{"formula": "HfAu2Ga", "sg": "P4/mmm", "xc": "SevenNet-l3i5 (machine-learned potential)", "remark": "doubtful: it relaxed to a cell whose proportions differ from the given one's by over 8%", "formation energy [eV/atom]": -0.38}
{"formula": "ThCr2Si2-type GdIr₂Si₂", "case": "(001) in-plane biaxial strain of -1%", "xc": "r²SCAN", "net magnetic moment [μB/atom]": 0.00}
{"formula": "YZrTe", "sg": "P4/nmm", "case": "in the ScZrTe lattice", "xc": "HISS", "calculated band gap [eV]": 0.00}
{"formula": "VReSb4", "sg": "Cm", "xc": "PBEsol", "calculated band gap [eV]": 0.00}
{"formula": "V₁₀AgAu", "sg": "C2/m", "xc": "HSE06", "calculated band gap [eV]": 0.00}
{"formula": "CaY₂InS", "sg": "P4/mmm", "xc": "PBEsol", "density of states within about 0.2 eV of the Fermi level [states/eV per atom]": 0.428, "shear modulus (Hill average) [GPa]": 37.77, "Young's modulus (Hill average) [GPa]": 93.67, "elastic constant C11 [GPa]": 164.8, "elastic constant C12 [GPa]": 17.57, "elastic constant C13 [GPa]": 11.71}
{"formula": "MoPt5", "sg": "P-62m", "xc": "EAM (force field)", "bulk modulus [GPa]": 241}
{"formula": "Sc₂ZnAl₃", "sg": "P6₃/mmc", "xc": "PBEsol", "formation energy [eV/atom]": -0.47}
{"formula": "β-cristobalite-type GeO₂", "sg": "I4̄2d", "case": "(001) in-plane biaxial strain of +3%", "lab value": "unstrained GeO2 (P42/mnm): volume 9.23 Å³/atom (diffraction)", "xc": "WC", "volume [Å³/atom]": 16.6}
{"formula": "Sr₂PbSnO", "sg": "P4/mmm", "xc": "HSE06", "bulk modulus [GPa]": 50}
{"formula": "CdI2-type SiS₂", "case": "ε = +2.25% along [112̄0], all other strain components zero", "xc": "B3LYP", "calculated band gap [eV]": 2.59}
{"formula": "Lu₂CrO₆", "sg": "I4̄2m", "case": "under +4.5% shear between [110] and [001]", "xc": "AM05", "calculated smallest direct gap [eV]": 2.444}